DFT results

compound & symmetry & system & experimental value & theory & remark & V/N [A^3/atom] \\
\hline
tetragonal Zr₂WIn & No. 123 & - & - & HSE06 & - & 20.4 \\
MoVS2Se2 & P3m1 & at 2 GPa & - & r2SCAN+D3(BJ) & - & 18.2 \\
hexagonal YPd₂Cd & No. 194 & at p = 9 GPa & - & HSE06 & - & 18.7 \\
hexagonal GeSi₃ & No. 187 & - & - & optPBE-vdW & - & 21.3 \\
Ti3Rh5 & P4/mmm & - & Ti3Rh5 (Pbam): volume 14.24 Å³/atom (diffraction) & SevenNet-l3i5 (machine-learned potential) & doubtful: it relaxed to a cell whose proportions differ from the given one's by over 8% & 14.9 \\
1T-titanium ditelluride & No. 164 & - & volume 26.76 Å³/atom (diffraction) & r2SCAN+D3(BJ) & - & 27.0 \\
monoclinic Pb₂SiGe₅ & No. 8 & - & - & PBEsol & - & 26.5 \\
Ag2CdPbS2Se2 & Fmm2 & - & - & r2SCAN-L & - & 27.4 \\
cubic Zr₂PdAu & No. 225 & - & - & PET-OMat-S (machine-learned potential) & - & 19.5 \\
orthorhombic Ti₃Se & No. 63 & - & - & r2SCAN+rVV10 & - & 16.1 \\
BAl3P2As2 & Pmm2 & - & - & PET-OMat-S (machine-learned potential) & - & 19.7 \\
monoclinic Co₂SbAsS₂ & No. 4 & - & - & r2SCAN & - & 15.5 \\
hexagonal SnZnSeTe & No. 186 & - & - & rVV10 & - & 31.2 \\
hexagonal WTaCu₂ & No. 187 & - & - & EAM (force field) & - & 14.7 \\
CaLiBi & I4/mmm & - & - & PBEsol & - & 26.9 \\
tetragonal Ag₂ZnPbTe₄ & No. 82 & - & - & r2SCAN & - & 33.0 \\
rhombohedral AlBAs₂ & No. 160 & at p = 20 GPa & - & CHGNet 0.3.0 (machine-learned potential) & doubtful: it relaxed to a cell whose proportions differ from the given one's by over 8% & 15.4 \\
tetragonal CdPt & No. 123 & - & - & LDA & - & 16.1 \\
Mo3Pt & P2/m & - & Mo3Pt (Pm-3n): volume 15.50 Å³/atom (diffraction) & MACE-MPA-0 (machine-learned potential) & - & 15.5 \\
CdI2-type zirconium diselenide & - & - & - & r2SCAN+D3(BJ) & - & 25.5 \\
cubic GaTaO₄ (gallium tantalate) & No. 216 & - & - & r2SCAN & - & 25.0 \\
monoclinic MgAu₂SnSe₃Te & No. 8 & - & - & r2SCAN & - & 28.4 \\
Zr2Fe2Al & Immm & +1.5% uniaxial strain along [100] & - & r2SCAN & - & 16.2 \\
cubic W₃Co & No. 223 & - & - & MS1 & - & 14.6 \\